Computed values

Crystal, Symmetry, Case, measured, Functional, Remark, Result
Tl3Ge, P6_3/mmc, with the lattice vectors of Tl3Pb, -, DFT-PBEsol, doubtful, N(E) within ~0.2 eV of E_F 0.576 states/eV per atom
Ni2Pd2GeSi3, Pm, -, -, DFT-PBEsol, -, E_f -0.51 eV per atom
AgPt, P-6m2, +2.25% uniaxial deformation along [0001], -, PET-OMat-S (machine-learned potential), -, E(ε) − E(0) 4.766 meV per atom; tension-positive uniaxial stress 4.076 GPa
NiZnMn4O8, C2/m, -, -, PBE+U, -, V/N 11.4 A^3/atom
forsterite (Mg2SiO4), Pnma, pressure: 2.5 GPa, Mg2SiO4 (Pnma) at ambient pressure: volume = 10.34 Å³/atom (diffraction), DFT-PBE, -, V/N 10.4 A^3/atom
GaAuSTe, Fmmm, with the lattice vectors of InGaSTe, -, optB88-vdW, -, N(E) within ~0.2 eV of E_F 1.130 states/eV per atom
Ag2Te, Cmce, -, "Ag2Te (P21/c): volume = 22.58 Å³/atom (295 K, diffraction)", MACE-MPA-0 (machine-learned potential), -, V/N 24.6 A^3/atom
sphalerite (ZnS), -, "under uniaxial strain of -2.4% in the [110] direction, other dimensions fixed", "unstrained ZnS (F-43m): highest zone-centre phonon = 277.5 cm⁻¹ (16 K, Raman scattering)", DFT-PBE, without LO-TO splitting, highest Γ-point phonon frequency 274 cm^-1
LuY2LaO6, P3m1, +3% uniaxial deformation along [0001], -, DFT-PBE, -, V/N 14.4 A^3/atom
TiSiO4, F-43m, -, -, AM05, -, calculated bandgap energy 4.09 eV
Mn3NiLi2O8, R-3m, +0.5% isotropic strain within the (0001) plane, -, DFT-r2SCAN, not the ground state; doubtful: it includes the strain energy of another functional's geometry, E(ε) − E(0) 2.339 meV per atom
AlLiO2, P6_3/mmc, with the lattice vectors of LiGaO2, -, DFT (LDA), -, average nearest-neighbour interatomic distance 1.838 angstrom; mean Al-site bond distance (CN = 6) 1.965 angstrom
WTeSe, -, "sheet, +2.25% biaxial strain in its plane", -, DFT-PBE, -, electron affinity (EA) 3.85 eV
Al2Ru4NbTi, P4/mmm, -, -, AM05, -, V/N 14.0 A^3/atom
HfZrCN, R3m, -, -, DFT-PBEsol, -, V/N 12.0 A^3/atom
PtNiCu6, P4/mmm, +4.5% biaxial strain in the (001) plane, -, DFT-PBE, -, V/N 12.5 A^3/atom